First-principles data

When hafnium at the bismuth position in BiAlF6 in R-3 (1 out of 4) is calculated with r2SCAN meta-GGA, the computed widest DOS gap near the Fermi level E_F is 5.366 eV and the computed energy separation between the highest filled and lowest empty states is 0.000 eV.
When CdAlAsSe in R3m is calculated with DSH, the computed widest DOS gap near the Fermi level E_F is 2.100 eV and the computed energy separation between the highest filled and lowest empty states is 2.100 eV.
When carbon at the nitrogen position in InBN2 in I-42d (1 out of 16) is calculated with M08-SO (remark: doubtful), the computed widest DOS gap near the Fermi level E_F is 4.079 eV.
We ran HSE06 hybrid DFT on nitrogen at the oxygen position (5-fold site) in Rb3FeO3 in C2/m (1 out of 12) and found that its computed widest DOS gap near the Fermi level E_F is 1.825 eV, its computed energy separation between the highest filled and lowest empty states is 1.825 eV, its cell spin magnetic moment is 1 Bohr magnetons and its maximum spin magnetic moment on a single atom is 3.850 Bohr magnetons.
We ran DD-RSH-CAM on a neutral oxygen vacancy (site 4 of 6) in ScZn3InO6 in R3m (supercell size: 33 atoms) (remark: doubtful) and found that its computed widest DOS gap near the Fermi level E_F is 1.841 eV.
When SrNi4O8 in R-3m is calculated with HSE06 hybrid DFT, the computed widest DOS gap near the Fermi level E_F is 1.387 eV, the computed energy separation between the highest filled and lowest empty states is 1.387 eV and the maximum spin magnetic moment on a single atom is 1.689 Bohr magnetons.
We ran TASK on Cl substituting for Te (site 3 of 3) in MgTe in R3m (1 in 12) (remark: doubtful: the moment doesn't fit the electron count, so bands are partly filled on this k-mesh) and found that its computed widest DOS gap near the Fermi level E_F is 3.241 eV and its computed energy separation between the highest filled and lowest empty states is 0.000 eV. In the lab, undoped MgTe (phase not stated) shows a band gap of 3.6 eV.
We ran r2SCAN meta-GGA on indium at the boron position in zinc-blende boron nitride (1 out of 27) and found that its computed widest DOS gap near the Fermi level E_F is 4.496 eV and its computed energy separation between the highest filled and lowest empty states is 4.496 eV. When undoped BN (zincblende, F-43m) is measured, the band gap is 6.4 eV (300 K, indirect).
We ran OFR2 on a neutral titanium vacancy (site 1 of 3) in Ti5Pt5Ge2Si3 in Imm2 (supercell size: 30 atoms) and found that its computed widest DOS gap near the Fermi level E_F is 0.508 eV and its computed energy separation between the highest filled and lowest empty states is 0.000 eV.
We ran HSE06 hybrid DFT on silver at the copper position in MgCu2SnS4 in I-42m (12.5% Ag doping) and found that its computed widest DOS gap near the Fermi level E_F is 1.563 eV and its computed energy separation between the highest filled and lowest empty states is 1.563 eV. Measurements on undoped MgCu2SnS4 (I-42m) find a band gap of 1.6 eV.
We ran HSE06 hybrid DFT on a neutral Hg vacancy (next to 1 Se and 3 Te) in Hg2Zn2SeTe3 in P3m1 (32-atom cell) and found that its computed widest DOS gap near the Fermi level E_F is 0.598 eV and its computed energy separation between the highest filled and lowest empty states is 0.000 eV.
When a neutral thallium vacancy in TlGeF2Br in P-1 (supercell size: 30 atoms) is calculated with HSE06 hybrid DFT, the computed widest DOS gap near the Fermi level E_F is 2.289 eV, the computed energy separation between the highest filled and lowest empty states is 1.482 eV, the cell spin magnetic moment is 1 Bohr magnetons and the maximum spin magnetic moment on a single atom is 0.189 Bohr magnetons.
When a neutral oxygen vacancy in Ca2TiO4 in Fddd (supercell size: 28 atoms) is calculated with r2SCAN meta-GGA, the computed widest DOS gap near the Fermi level E_F is 2.933 eV and the computed energy separation between the highest filled and lowest empty states is 1.393 eV.
We ran GW (G0W0@r2SCAN) on a neutral sulfur vacancy in CdHgS2 in I-42d (supercell size: 32 atoms) and found that its computed widest DOS gap near the Fermi level E_F is 1.602 eV and its computed energy separation between the highest filled and lowest empty states is 1.602 eV.
When hydrogen at the oxygen position in perovskite KTO (1 out of 24) is calculated with HSE06 hybrid DFT, the computed widest DOS gap near the Fermi level E_F is 3.491 eV and the computed energy separation between the highest filled and lowest empty states is 0.000 eV. In the lab, undoped KTaO3 (perovskite, Pm-3m) shows a band gap of 3.5 eV.
We ran DD-RSH-CAM on In4Se3S in P-6m2 and found that its computed widest DOS gap near the Fermi level E_F is 1.483 eV and its computed energy separation between the highest filled and lowest empty states is 1.483 eV.
When ruthenium at the tantalum position in M-yttrium tantalate (1 out of 4) is calculated with DD-r2SCANH, the computed widest DOS gap near the Fermi level E_F is 3.496 eV, the computed energy separation between the highest filled and lowest empty states is 3.496 eV, the cell spin magnetic moment is 3 Bohr magnetons and the maximum spin magnetic moment on a single atom is 2.110 Bohr magnetons. When undoped YTaO4 (C2/c) is measured, the optical gap is 5.0 eV (single crystal, absorption edge from Tauc plots of polarized transmittance).
We ran r2SCAN meta-GGA on N substituting for O (site 1 of 3) in SrRuP2O8 in C2/m (12.5% N) and found that its computed widest DOS gap near the Fermi level E_F is 0.754 eV and its computed energy separation between the highest filled and lowest empty states is 0.556 eV.
We ran r2SCAN+D3(BJ)-ATM on Sc2VAlO6 in R3 (remark: doubtful) and found that its computed widest DOS gap near the Fermi level E_F is 2.360 eV.
When KIO3 in R3c is calculated with evGW@r2SCAN, the computed widest DOS gap near the Fermi level E_F is 5.524 eV and the computed energy separation between the highest filled and lowest empty states is 5.524 eV. Measurements on KIO3 (P1) find an optical gap of 4.02 eV (single crystal, 298 K, optical absorption edge).
We ran rVV10 on a neutral selenium vacancy (site 4 of 5) in Ga8Se5S3 in P3m1 (supercell size: 48 atoms) and found that its computed widest DOS gap near the Fermi level E_F is 0.453 eV and its computed energy separation between the highest filled and lowest empty states is 0.453 eV.
When InAl3P2As2 in Pm is calculated with B3PW91, the computed widest DOS gap near the Fermi level E_F is 2.220 eV and the computed energy separation between the highest filled and lowest empty states is 2.220 eV.
We ran optPBE-vdW on Cd3HgS3Se in Cm and found that its computed widest DOS gap near the Fermi level E_F is 0.443 eV and its computed energy separation between the highest filled and lowest empty states is 0.443 eV.
When rubidium nickel tribromide in P6_3/mmc is calculated with r2SCAN+rVV10 (remark: not the ground state), the computed widest DOS gap near the Fermi level E_F is 1.678 eV and the computed energy separation between the highest filled and lowest empty states is 1.678 eV.